First-principles data

HfNF [Fmmm]
functional: HSE06
calculated least direct gap: 3.61 eV

BaAs4O6Te [P6/mmm]
functional: HSE06
calculated least direct gap: 2.16 eV

InNbTeO5(TeO3) [Pca2_1]
functional: HSE06
calculated least direct gap: 3.97 eV

lead(II) iodide [Fm-3m]
functional: HSE06
calculated least direct gap: 2.75 eV
expt.: PbI2 (hexagonal, P-3m1): band gap 2.32 eV (298 K)

HgICl [Pmmn]
functional: HSE06
calculated least direct gap: 1.83 eV

LiCe2N3 [Immm]
functional: HSE06
calculated least direct gap: 2.35 eV

NbS2Cl2 [C2/m]
functional: HSE06+D3
calculated least direct gap: 2.40 eV
density: 3.67 g/cm³
expt.: density 3.45 g/cm³ (monoclinic, X-ray density)

Y2O2(SeO3) [Cmc2_1]
functional: HSE06
calculated least direct gap: 5.50 eV

Ba3Ga2O5Br2 [I4/mmm]
functional: HSE06
calculated least direct gap: 2.94 eV

Cs2TeF6 [P31c]
functional: HSE06
calculated least direct gap: 5.92 eV

Sc2CCl2 [R3m]
functional: HSE06
calculated least direct gap: 1.85 eV

Ca4O3(OH)2 [P-3m1]
functional: HSE06
calculated least direct gap: 5.97 eV

TaSe2Br2 [P-1]
functional: HSE06
calculated least direct gap: 1.77 eV

LiBiO3 [R-3]
functional: r2SCAN
calculated least direct gap: 1.94 eV
expt.: LiBiO3 (Pccn): optical gap 1.7 eV (diffuse reflectance)

antimony oxybromide [P4/nmm]
functional: HSE06
calculated least direct gap: 2.85 eV

Ba3LaBi3 [R3c], spin polarisation off
functional: PBE
calculated least direct gap: 0.61 eV

zinc thiogallate [P2_1/m]
functional: HSE06
calculated least direct gap: 2.55 eV

KNa2CuO2 [I4/mmm]
functional: HSE06
calculated least direct gap: 3.86 eV

beta-niobium oxynitride
functional: HSE06
calculated least direct gap: 2.88 eV
expt.: NbON (P21/c): optical gap 2.1 eV (at an unstated temperature, on a film)

rutile (titania)
functional: HSE06
calculated least direct gap: 3.39 eV
expt.: smallest direct gap 3.2 eV (rutile)

BaAsSe3 [P2_1/c]
functional: HSE06
calculated least direct gap: 2.56 eV

AlOBr [Pmmn]
functional: r²SCAN+rVV10
calculated least direct gap: 5.30 eV

NdPS [Pnma]
functional: r2SCAN
remark: 4f levels left out
calculated least direct gap: 0.80 eV

CuZn2AlS4 [Pnma]
functional: HSE06
calculated least direct gap: 3.21 eV

3R-AgRhO2
functional: HSE06
calculated least direct gap: 2.45 eV

PdAu2TiO6 [P-1]
functional: HSE06
calculated least direct gap: 1.58 eV

hexagonal beryllium nitride
functional: HSE06
calculated least direct gap: 6.16 eV
expt.: Be3N2 (Ia-3): band gap 3.8 eV (film, ellipsometry)

sodium bismuth sulfide [R-3m]
functional: HSE06
calculated least direct gap: 2.25 eV
expt.: NaBiS2 (alloy, Fm-3m): band gap 1.4 eV (nanostructure, optical absorption)

Bi2HgS4 [C2/m]
functional: r²SCAN+rVV10
calculated least direct gap: 1.69 eV

barium tellurite [P2_1/m]
functional: HSE06
calculated least direct gap: 3.64 eV
expt.: smallest direct gap 3.8 eV (powder, diffuse reflectance)

TlInF6 [R-3]
functional: HSE06
calculated least direct gap: 4.60 eV

LiAsTeO6 [P312]
functional: HSE06
calculated least direct gap: 4.95 eV